Simulation summary

Compound & Space group & Case & experiment & Functional & Remark & Computed band gap Eg [eV] \\
\hline
Ca4Te3S & Pm-3m & - & - & DFT-r2SCAN & - & 2.11 \\
Al2CuPSe2 & I-4m2 & - & - & TASK & - & 1.68 \\
CrAsS2 & C2/m & on the lattice of CrSbS2 & - & HSE12s & - & 0.00 \\
Rh5PtCe2B2 & I4/mmm & - & - & optPBE-vdW & - & 0.00 \\
Ni7Mn & Im-3m & - & - & DFT-PBEsol & - & 0.00 \\
Ga2AgCuSe4 & P1 & - & - & DFT-r2SCAN & doubtful: the gap is so narrow that the bands may be crossed or inverted & 0.04 \\
LuAgTe2 & R-3m & - & - & r2SCAN0 & - & 2.45 \\
BaRuO4 & I41/a & - & - & DFT-HSE06 & not the ground state & 2.12 \\
α-elemental nitrogen & Pa-3 & relaxed from P213 & N2 (Pa-3): optical gap 8.5 eV (film, 6 K, VUV absorption) & HSE06+D3 & - & 9.58 \\
Al2S3 & I41md & on the lattice of Al2Se3 & unstrained Al2S3 (α, P61): band gap 4.1 eV (300 K) & WC & - & 2.84 \\
In5Fe2Zr & I4/mmm & - & - & DFT-PBEsol & - & 0.00 \\
IrFe4 & I4/m & - & - & DFT-PBEsol & - & 0.00 \\